Calculated properties

formula, space group, case, method, remark, result, lab value
monoclinic K₃GdF₆, No. 14, -, r2SCAN+D3, -, spin moment of Gd 6.83 μB, -
anatase TiO2, I41/amd, -, r2SCAN+rVV10, -, volume 11.3 Å³ per atom, volume 11.36 Å³/atom (diffraction)
zinc-blende AlAs, F-43m, -, PBE, -, static permittivity 11.6, "static permittivity 10.1 (zincblende, 300 K)"
monoclinic chromium difluoride, No. 14, -, HSE06, -, calculated band gap 3.99 eV, -
AlB2-type titanium diboride, -, -, "MACE-MPA-0 (a learned potential that was trained on PBE), at its own relaxed structure and not DFT's", -, volume 8.6 Å³ per atom, volume 8.59 Å³/atom (diffraction)
orthorhombic lead hafnium oxide, No. 55, -, r2SCAN+D4, -, bulk modulus 139 GPa, bulk modulus 142 GPa (orthorhombic perovskite)
orthorhombic Ba₂YInSe₅, No. 36, -, r2SCAN+D4, -, calculated band gap 1.62 eV, "band gap 2.31 eV (powder, diffuse reflectance)"
Bi2O2Se, I4/mmm, on the r2SCAN structure, HSE06 with spin-orbit coupling, -, calculated least direct gap 1.68 eV, -
infinite-layer LaNiO₂, -, -, r2SCANh, -, elastic constant C33 267 GPa; elastic constant C44 48.7 GPa; elastic constant C66 96.6 GPa, -
CsCl-type TmZn, -, -, rVV10, -, elastic constant C33 94.4 GPa; elastic constant C44 45.7 GPa; elastic constant C66 45.7 GPa, C44 52.2 GPa (300 K)
alpha-Sb₅O₇I, -, -, r2SCANh, -, volume 20.0 Å³ per atom, volume 19.20 Å³/atom (diffraction)
hafnium tin carbide MAX phase, -, -, "PET-MAD, Reuss's bound at 300 K, on a structure that the potential relaxed and DFT didn't", -, bulk modulus 117 GPa, bulk modulus 169 GPa (MAX phase)
orthorhombic ytterbium dichloride, No. 61, -, "r2SCAN+rVV10, corrected for spin-orbit coupling", -, energy of formation -2.65 eV per atom, formation enthalpy -800 kJ/mol (298 K)
Tl4Ta2S11, P-1, -, PBEsol, -, calculated band gap 1.30 eV, -
tetragonal AGS, -, geometry: r2SCAN, "r2SCAN with independent particles and G0W0's gap, at 589 nm", -, refractive index 2.57, refractive index 2.32 (chalcopyrite)
rock-salt YN, Fm-3m, -, r2SCAN, -, cohesive energy 6.42 eV per atom, "cohesive energy 1197 kJ/mol, or 6.203 eV per atom (heats of formation)"
ordered scheelite-type bismuth iron molybdate, -, -, PBE, -, energy of formation -1.62 eV per atom, -
antifluorite Li2S, Fm-3m, -, vdW-DF3-opt2, -, lattice constant a 5.664 Å, "a = 5.71 Å (fluorite, X-ray diffraction)"
tetragonal Ba₃InS₄Cl, No. 140, -, BLYP, -, lattice constant a 8.644 Å; lattice constant c 14.812 Å, "a = 8.361, c = 14.381 Å (296 K, diffraction)"
orthorhombic indium monobromide, No. 63, after r2SCAN+rVV10 structural relaxation, r2SCAN+rVV10 with independent particles and r2SCAN+rVV10's gap, at long wavelengths, refractive index 2.79; birefringence 0.346, -
1T-platinum(IV) sulfide, -, -, MS2, -, volume 21.3 Å³ per atom, volume 18.26 Å³/atom (diffraction)
lawrencite (FeCl2), R-3m, -, optB88-vdW, in its own antiferromagnetic order, net moment 0.00 μB per atom, "saturation moment per atom 1.467 μB (single crystal, in a saturating field, 4.2 K, saturation magnetisation above the metamagnetic transition)"
tetragonal potassium azide, No. 140, -, HSEsol, "of the electrons alone, at long wavelengths", refractive index 1.58; birefringence 0.227, "size of the birefringence 0.14 (at 589 nm, approximate value)"
kagome Fe3Sn2, R-3m, -, vdW-DF-cx, -, net moment 1.21 μB per atom, "net moment 1.18 μB/atom (roughly, at 5 K)"
marcasite-type ruthenium diarsenide, -, -, PBEsol, -, energy of formation -0.42 eV per atom, -
Rb3Nb2AsSe11, Cc, -, r2SCAN, -, calculated band gap 1.47 eV, -
L12 LaPd₃, -, -, r2SCAN, -, lattice constant a 4.202 Å, a = 4.233 Å (ordered Cu3Au type)
rhombohedral sodium metaborate, No. 167, -, LAK, -, volume 10.6 Å³ per atom, volume 11.08 Å³/atom (diffraction)
orthorhombic lutetium monosilicide, No. 63, -, PBE+D3, -, volume 19.3 Å³ per atom, -
wurtzite copper(I) hydride, -, -, "PBEsol, at 300 K with vibrations, on the crystal relaxed again in that", -, volume 8.0 Å³ per atom, volume 8.36 Å³/atom (diffraction)
γ-cuprous iodide, No. 216, after r2SCAN+rVV10 structural relaxation, DD-r2SCANH with spin-orbit coupling, -, calculated least direct gap 2.91 eV, band gap 3.0 eV (approximate)
orthorhombic iridium(IV) sulfide, No. 62, geometry: r2SCAN, r2SCANh, -, calculated band gap 1.11 eV, "optical gap 0.9 eV (orthorhombic, polycrystal, p-type)"